Computed values

- Ni5SbSe2 [I4/mmm, no. 139]: r²SCAN net magnetic moment 0.00 μB per atom
- Al3BC3 [P6_3/mmc, no. 194]: r²SCAN formation energy -0.21 eV per atom
- Ti2TcO6 [Pbcn]: r²SCAN density 5.10 g/cm³, energy above competing phases 27 meV/atom, cohesive energy 6.38 eV/atom
- WAsO4 [P1, no. 1]: r2SCAN+rVV10 density 5.95 g/cm³, energy above competing phases 41 meV/atom, cohesive energy 5.68 eV/atom
- SnMgY2O6 [P2_1/c, no. 14]: r²SCAN density 5.80 g/cm³, energy above competing phases 26 meV/atom, cohesive energy 6.13 eV/atom
- ZnCO3·5H2O [P-1, no. 2]: r2SCAN+rVV10 bulk modulus 26 GPa
- In2Ge3Sb2 [P3]: r2SCAN+rVV10 density 5.50 g/cm³, energy above competing phases 79 meV/atom, cohesive energy 3.33 eV/atom, states at Fermi level 0.11 per eV per atom
- orthorhombic perovskite MgGeO3: HSE calculated least direct gap 4.99 eV [experiment: MgGeO3 (Pbca): optical gap 5.68 eV (polycrystal, 295 K, diffuse reflectance)]
- KNH2 [P2_1/m, no. 11]: r²SCAN volume 13.1 Å³ per atom [experiment: volume 13.86 Å³/atom (diffraction)]
- AlHg2AgSe4 [I-42m, no. 121]: r2SCAN+rVV10 bulk modulus 56 GPa
- IrSnO4 [P2_1/c, no. 14]: r2SCAN+rVV10 volume 11.3 Å³ per atom
- ScSrO2 [P2_1/m, no. 11]: r²SCAN net magnetic moment 0.01 μB per atom